Computed values

ordered Al0.5Ga0.5P (P-4m2), 4/4 SL
functional: PBE+D3
volume: 21 Å³ per atom

rutile hafnia
functional: DFT (PBE)
volume: 13 Å³ per atom
lab value: HfO2 (P21/c): volume = 11.53 Å³/atom (diffraction)

magnesium silicon nitride (MgSiN2) (P3m1)
functional: PET-MAD-S 1.6 (machine-learned potential)
volume: 11 Å³ per atom

Li2TaNbO6 (R3), 2 + 2 superlattice
functional: PET-MAD-S 1.6 (machine-learned potential)
volume: 11 Å³ per atom

Fe2Co2PdPtNi2 (Pmmm), 1/1 SL
functional: PET-OMat-S (machine-learned potential)
volume: 12 Å³ per atom

ordered Si0.5Ge0.5Te0.5S1.5 (P1), 1/1 SL
functional: DFT (PBE)
volume: 28 Å³ per atom

ordered Al0.5Ga0.5Sb (P3m1)
functional: DFT (PBEsol)
volume: 29 Å³ per atom

RhPt (P4/mmm), 1/1 SL
functional: DFT (LDA)
volume: 14 Å³ per atom

CaPbSn2F4I4 (P4mm), 1/1 SL
functional: rev-vdW-DF2
volume: 25 Å³ per atom

cubic perovskite MgRbF3 (Pm-3m)
functional: PET-MAD-S 1.6+D3(BJ) (machine-learned potential)
volume: 13 Å³ per atom

YAuGe (P6_3mc)
functional: PET-OMat-S (machine-learned potential)
volume: 21 Å³ per atom
lab value: volume = 20.52 Å³/atom (diffraction)

Heusler LiAg2Sn (Fm-3m)
functional: DFT (PBEsol)
volume: 18 Å³ per atom
lab value: volume = 17.90 Å³/atom (293 K, diffraction)